First-principles data

Calculations on IrCo2Ni2 (P4/m) (1 + 1 superlattice) with SevenNet-l3i5 (machine-learned potential) yield a mean atomic volume of 11.5 Å3/atom. Calculations on CrMnO4 (Cmcm) with MACE-MPA-0 (machine-learned potential) (remark: not the ground state) yield a mean atomic volume of 13.7 Å3/atom. Experiment gives it a volume of 12.84 Å³/atom (298 K, diffraction). Calculations on RbScSeS (Pm) (3:3 superlattice) with PET-OMAD-S (machine-learned potential) yield a heat of formation of -1.68 eV per atom. With DD-r²SCANH+SOC, we obtain for A-type Lu2O3 (P-3m1) a theoretical Eg of 6.51 eV. In the lab, Lu2O3 (cubic, Ia-3) shows a band gap of 5.8 eV. With r²SCAN+SOC, we obtain for Zr4IrCu (P4/mmm) an electronic DOS in a window of about ±0.4 eV centered on the Fermi energy of 0.702 states/eV per atom. With DFT (LDA), we obtain for RbKCu2C4 (P-4m2) (1 + 1 superlattice) (remark: doubtful: it relaxed to a cell whose proportions differ from the given one's by over 8%) an imaginary refractive index (193 nm) of 0.665 and a directionally averaged long-wavelength refractive index of 2.070. Calculations on Nb2Mo4Co3Ru3 (Pmm2) (2:2 superlattice) with DFT-PBEsol yield a volumetric mass density of 10.46 g/cc, a mean nearest-neighbour (NN) spacing of 2.630 Å, a lattice parameter along the a axis of 2.761 Å, a unit-cell edge length b of 12.99 Å, a length of lattice vector c of 9.293 Å and a mean Ru–neighbor distance (12 nearest neighbors) of 2.719 Å. With optB88-vdW, we obtain for Nb2NiPtGe2 (Pmc2_1) (1:1 superlattice) (remark: doubtful: it includes the strain energy of another functional's geometry) a heat of formation of -0.43 eV per atom. Calculations on Hf2TaWSi2 (P2_1/m) (4:4 superlattice) with DFT-PBEsol yield an electronic DOS in a window of about ±0.4 eV centered on the Fermi energy of 0.307 states/eV per atom. With WC, we obtain for BaLa2Fe (R3m) (remark: doubtful: it includes the strain energy of another functional's geometry) a heat of formation of 0.23 eV per atom. With r²SCAN+rVV10, we obtain for a two-dimensional (2D) nanosheet of ZnSnO3 (bilayer, parallel stacking, O over O) (remark: doubtful) an electron work function of 5.49 eV. Calculations on SrCoPdGa (Pmm2) (1:1 superlattice) with MACE-MPA-0 (machine-learned potential) yield a mean atomic volume of 21.6 Å3/atom. Calculations on Au2NiRhO4 (R-3m) (1:1 superlattice) with DFT-PBEsol (remark: doubtful: two programs disagree under PBEsol) yield a total magnetic moment per atom of 0.10 Bohr magnetons per atom. Calculations on TiCo2Rh (P4/mmm) with MACE-MPA-0 (machine-learned potential) yield a heat of formation of -0.37 eV per atom. Calculations on RuC2 (Pmmn) with revTPSS (remark: doubtful: it includes the strain energy of another functional's geometry) yield a heat of formation of 0.52 eV per atom. Calculations on Ru2Ni4Al2C (P4/mmm) with DFT-PBEsol yield a heat of formation of -0.30 eV per atom.